Computed values

| Formula | Symmetry | System | Method | Remark | Result | observed |
|---|---|---|---|---|---|---|
| NiPt intermetallic | R-3m | (0001) biaxial strain, ε = -1% | PBE | - | strain perpendicular to the (0001) plane 0.769 % | - |
| W2Ti2C3Si | P-3m1 | - | PBEsol | - | N(E) within ~0.4 eV of E_F 0.400 states/eV per atom | - |
| CaCdSSe | Pmm2 | - | revPBE | - | mean atomic volume 31.7 Å3/atom | - |
| rutile vanadium(IV) oxide | - | - | LDA | - | mean atomic volume 9.3 Å3/atom | volume 9.77 Å³/atom (diffraction) |
| ordered CdGe0.5Si0.5O3 | R3 | - | r2SCAN+rVV10 | - | mean atomic volume 10.7 Å3/atom | - |
| TeMoO6 | P4/mmm | at 4.5 GPa | PBEsol | - | computed band gap E_g 0.41 eV | - |
| W2MoS6 (tungsten molybdenum sulfide) | P3m1 | (0001) biaxial strain, ε = +1.5% | PBE0@PBE | - | computed band gap E_g 1.80 eV | - |
| Bi2FeAlO6 | R3 | +1.6% biaxial strain in the (11-20) plane | PBE | - | maximum site-projected spin moment 3.923 μ_B; strain-induced change in total energy 2.755 meV per atom; ⟨σ_∥⟩ (tension positive) 2.366 GPa | - |
| ordered W0.5Mo0.5Se2 | - | atomically thin sheet | GFN1-xTB (tight binding) | - | average electron effective mass 0.58 m₀ | - |
| AlYO3 (aluminum yttrium oxide) | P3m1 | at 2 GPa | vdW-DF-cx | without LO-TO splitting | highest Γ-point phonon frequency 698 1/cm | - |
| gallium(II) telluride | - | atomically thin sheet | PBEsol | - | E_vac − E_VBM 5.36 eV | - |
| KLiS | P63/mmc | - | PBE | - | formation enthalpy -1.18 eV per atom | - |
| HfSn3O8 (hafnium tin oxide) | Pmmm | - | MACE-MPA-0 (machine-learned potential) | - | mean atomic volume 11.0 Å3/atom | - |
| Co2AgCu2 intermetallic | C2/m | ε_[001] = +2%, uniaxial | PBEsol | - | first-shell Co bond distance (max.) 2.932 Å; mean ε_trans -0.809 % | - |
| wurtzite beryllia | P6_3mc | ε_[0001] = -3%, uniaxial | Tersoff (force field) | - | mean atomic volume 7.2 Å3/atom | unstrained BeO (P63mc): volume 6.90 Å³/atom (diffraction) |
| HfNbO4 (hafnium niobium oxide) | P-4m2 | constrained to the HfTiO4 lattice | PBE | - | nearest-neighbor distance averaged over all atoms 2.027 Å; average of the 4 shortest interatomic distances from the Nb site 2.017 Å | - |
| half-Heusler TiCoAs | F-43m | - | PBE | - | bulk elastic modulus 173 GPa | - |
| Ge3Si | P-3m1 | - | PBE | - | a-axis lattice constant 4.011 Å; c lattice constant 13.17 Å; density 4.450 g/cc; nearest-neighbor distance averaged over all atoms 2.453 Å | - |
| Bi2Te2Se | - | atomically thin sheet, +1.6% in-plane biaxial strain | PBEsol | - | nearest-neighbor distance averaged over all atoms 3.051 Å; vertical height h between the lowest and highest atoms 7.081 Å; distance from tellurium to the closest atom in its first coordination shell 3.042 Å; first-shell Te bond distance (max.) 3.042 Å | - |
| elpasolite Rb2KInF6 | - | (001)-plane biaxial strain: +3.6%, cell clamped out of plane | PBE | - | computed band gap E_g 5.29 eV | - |
| lithia | Pn-3m | - | SevenNet-0 (machine-learned potential) | without LO-TO splitting | highest Γ-point phonon frequency 728 1/cm | Li2O (antifluorite, Fm-3m): highest zone-centre phonon 520 cm⁻¹ (powder, Raman spectroscopy) |
| HfSiC2 | P3m1 | - | r2SCAN | - | harmonic mean of the directional hole effective masses 1.086 m₀ | - |
| 2H-PbI2 | P-3m1 | - | HSE06@PBE | - | computed direct band gap 2.792 eV | band gap 2.57 eV (hexagonal) |
| ordered ZnS0.5Se0.5 | P3m1 | (0001)-plane biaxial strain: -4.5%, cell clamped out of plane | PBE | - | average electron effective mass 0.15 m₀ | - |